DFT results

TiSiC2 (space group P3m1), external pressure of 6 GPa
functional: DFT (PBEsol)
cell volume per atom: 11.1 Å^3/atom

AgBiOSe (space group P4/nmm), (110) in-plane biaxial strain of +1.5%
functional: HSE06 hybrid DFT
lowest Γ-point phonon frequency excluding acoustic modes (imaginary reported as negative): -32.72 cm-1

In3AlP4 (space group I-42m), (100) in-plane biaxial strain of -0.8%
functional: DFT (PBEsol)
remark: doubtful
ε_s: 12.9

YZrP2 (space group R-3m)
functional: r²SCAN+SOC
formation energy: -1.71 eV atom⁻¹

BaAu2Ga2 (space group I4/mmm)
functional: r2SCAN meta-GGA
lowest Γ-point phonon frequency excluding acoustic modes (imaginary reported as negative): 57.25 cm-1

Ge3O4 (space group P21/c), -0.75% uniaxial strain along [001]
functional: mTASK
calculated smallest direct gap: 3.841 eV

SrMgAu2Ga2 (space group P-3m1)
functional: r2SCAN meta-GGA
mean density of states in a window of roughly ±0.2 eV centred on E_F: 0.320 states/eV per atom

In5As3Sb2 (space group Imm2)
functional: WC
cell volume per atom: 31.0 Å^3/atom

Ba3Au2Cd2As4 (space group P-3m1)
functional: MACE-MPA-0 (machine-learned potential)
lowest Γ-point phonon frequency excluding acoustic modes (imaginary reported as negative): 32.89 cm-1

LiNbIrIn (space group F-43m)
functional: r2SCAN meta-GGA
electron band mass: 0.34 m₀

1T-TaSe2, ε_[1-100] = +2%, uniaxial
functional: rev-vdW-DF2
calculated bandgap energy: 0.00 eV
measured: unstrained TaSe2 (phase not stated): band gap 0 eV (a metal, no gap)

ScAlCl6 (space group C2)
functional: optB88-vdW
remark: without LO-TO splitting
top zone-centre optical mode: 392 cm-1

Hf2TiS4Se2 (space group Cm)
functional: r²SCAN+D3(BJ)
lowest Γ-point phonon frequency excluding acoustic modes (imaginary reported as negative): 58.36 cm-1

NbS (space group Pm-3m)
functional: optB88-vdW
lowest Γ-point phonon frequency excluding acoustic modes (imaginary reported as negative): -85.02 cm-1

ScPd2Si2 (space group I4/mmm)
functional: r2SCAN meta-GGA
density ρ: 6.518 g cm⁻³
mean nearest-neighbor separation: 2.482 Å
unit-cell parameter a: 3.990 Å
cell length c: 10.05 Å
avg. NN distance at the Pd site (4 neighbors): 2.427 Å

Co3Rh (space group Pm-3m)
functional: r2SCAN meta-GGA
mean density of states in a window of roughly ±0.2 eV centred on E_F: 0.783 states/eV per atom
Fermi-surface average of v_F: 4.335 10⁵ m/s
spin polarization near the Fermi level: -58.99 %
max. atomic spin moment m_s: 2.093 μB

ZrTi4NbN6 (space group P3m1)
functional: HSE12
mean density of states in a window of roughly ±0.4 eV centred on E_F: 0.302 states/eV per atom

Rb2KInBr4 (space group P2/m)
functional: PET-OMAD-S (machine-learned potential)
cell volume per atom: 37.3 Å^3/atom

GaP (space group P4_2/mnm)
functional: PBEsol+D3(BJ)
cell volume per atom: 21.2 Å^3/atom
measured: GaP (F-43m): volume 20.24 Å³/atom (diffraction)

Ga3P2As (space group Pmn2_1)
functional: r2SCAN meta-GGA
cell volume per atom: 21.0 Å^3/atom

In2Te5 (space group C2/m), ε_[010] = +2.25%, uniaxial
functional: rVV10
remark: without LO-TO splitting
top zone-centre optical mode: 181 cm-1

Fr2RbH3 (space group I4/mmm), -3% biaxial strain in the (100) plane
functional: SG4
remark: without LO-TO splitting
top zone-centre optical mode: 676 cm-1

Mo4AuC2As (space group P-6m2), with the lattice vectors of Ta4AuC2As
functional: r2SCAN meta-GGA
remark: doubtful
phonon resistivity ρ_ph perpendicular to c at T = 300 K: 110.4 μΩ cm
c-axis ρ_e-ph at 300 K: 193.7 μΩ cm
electron-phonon coupling strength λ: 1.376
electronic mean free path ℓ at 300 K: 1.133 nm

Pb2SiC (space group P3m1)
functional: r2SCAN meta-GGA
mean density of states in a window of roughly ±0.2 eV centred on E_F: 0.454 states/eV per atom

Ti2BTe (space group R-3m), with the lattice vectors of Hf2BTe
functional: PET-OMat-S (machine-learned potential)
remark: without LO-TO splitting
top zone-centre optical mode: 458 cm-1

Li2SrCaBi2 (space group P-3m1), with the lattice vectors of Li2SrCaSb2
functional: PBE0
calculated smallest direct gap: 2.004 eV

CsIrTe2 (space group R-3m), [0001] axis strained by +2.25%, remaining dimensions unchanged
functional: DD-r²SCANH
calculated smallest direct gap: 1.674 eV

BaPdO3 (space group Pm-3m)
functional: TASK
calculated bandgap energy: 0.00 eV

CaSrAgGa (space group F-43m)
functional: DFT (PBEsol)
elastic stiffness c44: 26.31 GPa
directionally averaged bare plasma frequency: 4.642 eV
direction-averaged ρλ: 13.29 10⁻¹⁶ Ω m²
Poisson's ratio (Voigt–Reuss–Hill average): 0.294
longitudinal sound velocity v_l (polycrystalline): 3.571 km s⁻¹
isotropic aggregate V_S: 1.929 km s⁻¹

BaTa2O6 (space group P4/mmm)
functional: GAM
lowest Γ-point phonon frequency excluding acoustic modes (imaginary reported as negative): -186.1 cm-1
average electronic part of the relative permittivity: 5.417
long-wavelength index of refraction (isotropic average): 2.328
birefringence (n_e − n_o): -0.043

LiGaSn2O6 (space group R3)
functional: HSE06 hybrid DFT
calculated smallest direct gap: 3.978 eV

MgYCu2Si2 (space group P-3m1), with the lattice vectors of MgYPt2Si2
functional: r2SCAN meta-GGA
mean nearest-neighbor separation: 2.601 Å
avg. NN distance at the Cu site (3 neighbors): 2.451 Å